We ran LDA on MgCd2ZnSe4 [R3m] and found that its effective mass of electrons is 0.07 m_0.

We ran PBEsol on CN2Nb2V [Amm2] and found that its E_form is -0.94 eV atom⁻¹.

When AuLiP2 [C2/m] is calculated with r2SCAN-L, the reciprocal of the direction-averaged inverse hole effective mass is 0.305 m_0.

When AuC2STi4 [P-6m2] is calculated with PBEsol, the E_form is -1.05 eV atom⁻¹.

When AgCa2Pd2 [C2/m] is calculated with optPBE-vdW, the volume is 22.4 A^3/atom.

When AsFO [P-1] (4 GPa) is calculated with SevenNet-l3i5+D3(BJ) (machine-learned potential) (remark: without LO-TO splitting), the highest Γ-point phonon frequency is 693 1/cm.

We ran r2SCAN+D3(BJ) on SiP (silicon phosphide) [P-3m1] (biaxial ε∥ = -0.5%, (0001) plane) and found that its min. optical phonon freq. at Γ (imag. as negative) is 115.4 1/cm, its κl,avg (300 K) is 81.93 W/m-K, its lattice thermal conductivity perpendicular to the c axis at 300 K is 120.3 W/m-K, its c-axis κ_lat at 300 K is 5.232 W/m-K and its average κL at 300 K (isotopically pure) is 84.21 W/m-K.

We ran PBEsol on face-centered cubic gold and found that its density of states within about 0.2 eV of the Fermi energy is 0.285 states/eV per atom, its Fermi velocity averaged over the Fermi surface is 13.34 10⁵ m/s, its orientationally averaged unscreened plasma frequency is 8.930 eV and its bulk resistivity × MFP, directional mean is 8.359 10⁻¹⁶ Ω m². As measured, it has a plasma energy of 9.03 eV (Drude fit by eye to infrared optical constants).

When HN2Sr2 [C2/c] is calculated with PET-OMat-S (machine-learned potential), the min. optical phonon freq. at Γ (imag. as negative) is 94.20 1/cm.

When BiCuO4 [I-4] is calculated with LAK (remark: doubtful: it includes the strain energy of another functional's geometry), the E_form is -0.57 eV atom⁻¹.

We ran MACE-MPA-0 (machine-learned potential) on BaSrPtSi [R3m] and found that its VRH shear modulus G is 9.58 GPa, its E_Hill is 24.84 GPa, its elastic modulus C11 is 52.61 GPa, its elastic modulus C12 is 16.06 GPa, its elastic modulus C13 is 8.46 GPa and its elastic modulus C33 is 25.48 GPa.

When rock salt chromium monocarbide (biaxial ε∥ = -0.8%, (110) plane) is calculated with SOGGA, the magnetic moment per atom is 0.12 μB per atom.

When wurtzite cadmium sulfide (3 GPa) is calculated with PBEsol, the calculated electronic band gap is 1.14 eV. Experiment gives CdS (P63mc) at ambient pressure a band gap of 2.4 eV (295 K).

When CdHg2S5Zn2 [R3m] is calculated with r2SCAN, the volume is 23.2 A^3/atom.

We ran HSE06 on AlAsB3N3 [Amm2] (1.5 GPa) and found that its min. optical phonon freq. at Γ (imag. as negative) is -153.6 1/cm.

We ran r2SCAN on L10 CoPt (+2% strain applied along the [001] axis) and found that its min. optical phonon freq. at Γ (imag. as negative) is 148.6 1/cm.